First-principles data

Crystal; Symmetry; Case; Method; Remark; Result; experimental value
In3P2Sb; Cm; -; HISS; -; effective mass of electrons 0.08 mₑ; -
TaHf3C4; Pmmm; -; PBEsol; -; "lowest zone-centre optic mode frequency (negative when imaginary) 117.8 cm⁻¹; EPC constant λ 0.368; 300 K electron mean free path 10.56 nm"; -
TiTe2; Fd-3m; -; HSEsol; -; N(E) within ~0.4 eV of E_F 0.266 states/eV per atom; -
M-type TaLuO4; C2/c; -1.5% uniaxial strain along [001]; r²SCAN; -; static k value 18.8; unstrained TaLuO4 (M'-type fergusonite, P2/a, P2/c): static permittivity 16.2 (ceramic, 300 K, infrared reflectivity fit)
Fr2MoOI5; I4mm; -; HSE06; "not the ground state; without LO-TO splitting"; top zone-centre optical mode 1027 cm⁻¹; -
Ac3Li2NaSb3H3; R3; -; r²SCAN; -; atomic volume 22.1 Å3/atom; -
Mg2K2Si2O7; P-31m; at 3 GPa; PBEsol; -; theoretical energy band gap 5.27 eV; -
ordered InSe2.5S0.5; P1; -1% uniaxial strain along [001]; r2SCAN+D3(BJ); -; atomic volume 27.9 Å3/atom; -
PtCs2F4Cl2; I4/mmm; +2% uniaxial strain along [001], other dimensions held; MN12-SX; -; theoretical energy band gap 3.88 eV; -
VCsTe3; C2221; -; PBEsol; -; "unit-cell parameter a 7.761 Å; unit-cell parameter b 13.88 Å; lattice parameter c 6.016 Å; mass per unit volume 5.809 g/cm3; ⟨d_NN⟩ 2.781 Å"; -
double perovskite TaAlSr2O6; -; +3% biaxial strain in the (110) plane; HSE06+BSE; -; "binding energy of the lowest Q = 0 exciton 0.599 eV; n_BSE(589 nm) 2.123"; -
Sn2ZrS2Se4; P3m1; +2.4% uniaxial strain along [0001], other dimensions held; r2SCAN+D3(BJ); -; "energy relative to the unstrained structure 1.209 meV atom⁻¹; applied uniaxial stress (σ > 0 for tension) 0.613 GPa"; -